Calculated properties

## hexagonal barium magnesium boride BaMg20B32 (P-6m2, #187), without spin polarization
r2SCAN results
volume: 12.8 A^3/atom

## beta-Ga2O3 (C2/m), no spin
r2SCAN results
volume: 10.5 A^3/atom
measured: Ga2O3 (C2/m): volume 10.44 Å³/atom (273 K, diffraction)

## CoOs3Si4 (Im-3m)
r2SCAN results
volume: 12.3 A^3/atom

## triclinic tin niobium oxide Sn7Nb12O44 (P-1, #2)
r2SCAN results
volume: 12.2 A^3/atom

## hexagonal rubidium tungsten telluride RbW3Te3 (P63/m, #176)
r2SCAN+rVV10 results
volume: 27.8 A^3/atom

## triclinic MgNiIn4Al4F30 (P-1, #2)
r2SCAN+rVV10 results
volume: 11.7 A^3/atom

## tetragonal cesium platinum silicide CsPt8Si8 (P4/m, #83)
r2SCAN results
volume: 19.2 A^3/atom

## tetragonal platinum zinc aluminum arsenide PtZnAl4As4 (I-4, #82)
r2SCAN results
volume: 22.5 A^3/atom

## AlAs (P42/mnm)
r2SCAN results
volume: 24.0 A^3/atom
measured: AlAs (F-43m): volume 22.67 Å³/atom (diffraction)

## trigonal SnGe6As2 (P-3m1, #164)
r2SCAN+rVV10 results
volume: 23.1 A^3/atom

## hexagonal titanium vanadium silicide TiVSi (P-62m, #189)
PBEsol results
volume: 14.1 A^3/atom

## trigonal Ni3GeSi5 (P3m1, #156)
r2SCAN results
volume: 13.4 A^3/atom

## tetragonal tungsten rhenium silicide W7ReSi4 (P4mm, #99)
r2SCAN results
volume: 14.5 A^3/atom

## orthorhombic iron germanide Fe7Ge4 (Cmcm, #63)
r2SCAN results
volume: 12.9 A^3/atom

## hexagonal Cu2GeO3 (P63/mmc, #194)
HSE06 results
volume: 23.5 A^3/atom

## orthorhombic Cr5Si2B6 (Amm2, #38)
r2SCAN results
volume: 9.1 A^3/atom

## Al3VO6 (R32)
r2SCAN+U results
volume: 8.9 A^3/atom

## orthorhombic praseodymium terbium aluminum bromide Pr3Tb3Al2Br6 (Fmmm, #69)
vdW-DF2 results
volume: 32.7 A^3/atom

## tetragonal nickel osmium silicide Ni23OsSi8 (P4/mmm, #123)
r2SCAN results
volume: 10.6 A^3/atom

## LaIr2Si (I41/amd)
r2SCAN results
volume: 19.0 A^3/atom

## tetragonal zinc palladium oxide Zn2PdO4 (P4122, #91)
HSE06 results
volume: 10.9 A^3/atom

## LiCrF6 (R-3)
r2SCAN+U results
volume: 11.6 A^3/atom

## tetragonal La2HgO2Te2 (P42/nmc, #137)
HSE06 results
volume: 25.1 A^3/atom

## Ac4Be3O9 (R32)
r2SCAN results
volume: 14.0 A^3/atom

## triclinic iron cobalt nickel phosphide Fe2CoNiP8 (P1, #1)
r2SCAN results
volume: 13.0 A^3/atom

## orthorhombic Co-Pt-Ga compound Co2Pt3Ga (Cmmm, #65)
r2SCAN results
volume: 13.8 A^3/atom

## tetragonal Co-Pd-Pt compound Co2PdPt (P4/mmm, #123)
r2SCAN results
volume: 13.3 A^3/atom

## chantalite (CaAl2SiO4(OH)4)
r2SCAN results
volume: 8.8 A^3/atom
measured: volume 8.92 Å³/atom (diffraction)

## orthorhombic indium aluminum antimonide InAl3Sb4 (Pmm2, #25)
r2SCAN+rVV10 results
volume: 30.4 A^3/atom

## monoclinic KLi8CuCo5Si5O20 (Pc, #7)
r2SCAN+U results
volume: 11.0 A^3/atom

## Pb4Ho3InO14 (R-3m)
r2SCAN results
volume: 13.6 A^3/atom

## monoclinic hafnium zirconium oxide HfZrO4 (C2/m, #12)
r2SCAN results
volume: 14.2 A^3/atom